SrZn5 (Pnma): calculated and measured properties

### Volume
| source | value | notes |
|---|---|---|
| r²SCAN | 18.72 Å³/atom | calculated |
| lab | 19.59 Å³/atom | diffraction |